Simulation summary

compound, symmetry, system, experiment, theory, remark, calculated VBM–CBM gap [eV]
Ga3AlO6, Cm, +3% shear strain between [100] and [010], "Al0.5Ga1.5O3 (alloy, monoclinic beta, C2/m): band gap 5.15 eV (film, XPS energy loss onset)", HSE06@PBE, -, 4.1
Chevrel-phase Mo6TlSe8, -, -, "band gap 0 eV (Chevrel, PbMo6S8 type, a metal, no gap)", GFN1-xTB (tight binding), -, 0.0
Zn2Ge2AsP3, "C2, monoclinic", under an applied pressure of 6 GPa, -, PBE, -, 1.1
SnSi2O6, "C2/c, monoclinic", "+1% biaxial strain parallel to (100), zero out-of-plane strain", -, HSE06@PBE, -, 5.0
Ta2Nb3C5, "Immm, orthorhombic", -, -, r²SCAN, -, 0.0
Li2SrGeS4, "I-42m, tetragonal", +1.6% equibiaxial strain in (001), "unstrained Li2SrGeS4 (tetragonal, I-42m): band gap 3.75 eV", PBE0@PBE, -, 3.9
ditantalum pentoxide, "Pmm2, orthorhombic", -, Ta2O5 (phase not stated): band gap 3.9 eV, HSE06, -, 3.4
Ti4N4SO, Cm, +1.5% shear strain between [100] and [010], -, optB88-vdW, -, 1.7
HfZr2SiN4, "Pmm2, orthorhombic", -, -, MS2, -, 0.0
barium dihydride, "P42/mnm, tetragonal", -, -, TPSS, -, 2.4
NiCu7In4, "P-3m1, trigonal", under an applied pressure of 16 GPa, -, LDA, -, 0.0
WMoSeTe3, "P3m1, trigonal", -, -, rSCAN, -, 0.7
indium orthophosphate, "Cmmm, orthorhombic", -, "InPO4 (orthorhombic, Cmcm): band gap 4.5 eV", GW (G0W0 from PBE), -, 2.8
Pb2HfSnO6, "P4/mmm, tetragonal", under an applied pressure of 5 GPa, -, mBJ, -, 3.6
Li2ThN2, "P-3, trigonal", under an applied pressure of 3 GPa, -, HSEsol, -, 3.2
In3GaTe2Se2, P3m1, "+3% biaxial strain in the (0001) plane, other dimensions held", -, B3LYP, "doubtful: the step to a band edge, which was taken from another method's bands, may not hold here", 0.2